Experiment gives CaMoO3 (Pnma) a volume of 11.84 Å³/atom (diffraction). r2SCAN+U, at 300 K with vibrations predicts that CaMoO3 (Pnma) has a finite-temperature volume V at room temperature (r²SCAN+U, vibrations included) of 12.12 Å^3/atom.
Experimentally, Gd2Mo3O12 (C2/c) has a volume of 13.74 Å³/atom (300 K, diffraction). r2SCAN+U+rVV10, at 300 K with vibrations gives alpha-Gd₂Mo₃O₁₂ a finite-temperature volume V at room temperature (r²SCAN+U, vibrations included) of 13.65 Å^3/atom.
When CuMnVO4 (Cmcm) is measured, the volume is 11.67 Å³/atom (293 K, diffraction). r2SCAN+U+rVV10, at 300 K with vibrations predicts that CuMnVO₄ (Cmcm) has a finite-temperature volume V at room temperature (r²SCAN+U, vibrations included) of 11.64 Å^3/atom.
r2SCAN+U, at 300 K with vibrations gives galaxite (MnAl₂O₄) a finite-temperature volume V at room temperature (r²SCAN+U, vibrations included) of 9.99 Å^3/atom.
r2SCAN+U, at 300 K with vibrations gives Ca₂MnF₆ (P3̄m1) a finite-temperature volume V at room temperature (r²SCAN+U, vibrations included) of 13.10 Å^3/atom.
r2SCAN+U, at 300 K with vibrations gives YMoO₃ (Pnma) a finite-temperature volume V at room temperature (r²SCAN+U, vibrations included) of 12.49 Å^3/atom.